Simulation summary

formula; symmetry; system; theory; remark; result; experiment
rhombohedral Ni2Mn3CoFe2; R3m, no. 160; -; DFT (PBEsol); doubtful; enthalpy of formation 0.02 eV/atom; -
Hf6MoCu; Pmmm; -; r²SCAN+SOC; -; calculated E_gap 0.00 eV; -
trigonal CoAgRu; P3m1, no. 156; -; PET-OMat-S (machine-learned potential); -; enthalpy of formation 0.31 eV/atom; -
rhombohedral W3Mo3Si2; R32, no. 155; -; LAK; -; calculated E_gap 0.00 eV; -
δ-gallium(II) selenide; P6_3mc, no. 186; uniaxial [1-100] strain of +2.4%; rev-vdW-DF2; -; volume per atom 25.3 Å³ per atom; unstrained GaSe (P63mc): volume 24.41 Å³/atom (diffraction)
monoclinic NpNaKCl6; Cm, no. 8; -; r2SCAN meta-GGA; -; largest single-site spin moment (m_max) 3.073 Bohr magnetons; -
monoclinic GaBN2; C2/m, no. 12; with the lattice vectors of AlBN2; r²SCAN+rVV10; -; "average nearest-neighbor distance 1.527 Å; average distance from the Ga site to its 3 nearest neighbors 1.786 Å"; -
monoclinic MoPtSe3Te; Pm, no. 6; -; HSE06 hybrid DFT; -; D(E) averaged from about 0.2 eV below to about 0.2 eV above EF 0.289 states/eV per atom; -
Fe5Ga2Si; I4/mmm; -; SevenNet-0 (machine-learned potential); -; enthalpy of formation -0.27 eV/atom; -
monoclinic C12H14N4O2; P2_1/c, no. 14; under 6 GPa pressure; r²SCAN+D3(BJ); -; volume per atom 7.0 Å³ per atom; C12H14N4O2 (P21/c) at ambient pressure: volume 9.33 Å³/atom (288 K, diffraction)
monoclinic TiZrN2; Cm, no. 8; -; HSE06 hybrid DFT; doubtful: it includes the strain energy of another functional's geometry; enthalpy of formation -1.78 eV/atom; -
tetragonal InPt2Pu2; P4/mbm, no. 127; -; PET-OMat-S (machine-learned potential); not the ground state; softest optical mode frequency at q = 0 (negative if unstable) 50.42 cm^-1; -
Mo2Mn2FeCoGa2; P-4m2; -; DFT (PBEsol); -; calculated E_gap 0.00 eV; -
monoclinic FeRuP4; P2/m, no. 10; +2% equibiaxial strain in (001); r2SCAN meta-GGA; -; me* 1.17 m₀; -
rhombohedral Al3NiNb2; R-3m, no. 166; -; MACE-MPA-0 (machine-learned potential); -; volume per atom 15.1 Å³ per atom; -
CdPbAsSb; I212121; -; DFT (PBEsol); -; enthalpy of formation 0.11 eV/atom; -
wolframite indium niobate; -; -; r2SCAN meta-GGA; doubtful; me* 1.16 m₀; -
orthorhombic ZrSiC2; Pmm2, no. 25; -; DFT-LDA; doubtful; Fermi velocity averaged over the Fermi surface 5.759 10⁵ m/s; -
tetragonal ZrHf3O8; P-42m, no. 111; -; r2SCAN meta-GGA; -; volume per atom 11.1 Å³ per atom; -
C2H9N4O4As; Cc; at 0.5 GPa; TM; -; calculated E_gap 5.03 eV; -
orthorhombic Ga2B2NAs3; Amm2, no. 38; -; HSE06 hybrid DFT; -; softest optical mode frequency at q = 0 (negative if unstable) -565.4 cm^-1; -
triclinic C2H7N3O2; P-1, no. 2; under biaxial strain of +2.4% in the (010) plane, other dimensions fixed; HSE06+D3; -; me* 3.47 m₀; -
orthorhombic Ag2Rh2Ca3SrN2; Fmmm, no. 69; -; TPSS; doubtful: it includes the strain energy of another functional's geometry; enthalpy of formation -0.48 eV/atom; -
InMn2Rh3; P4/mmm; +1.6% uniaxial strain along [001]; DFT (PBEsol); -; "ΔE vs. the undeformed cell 1.803 meV/atom; applied uniaxial stress (σ > 0 for tension) 2.290 GPa"; -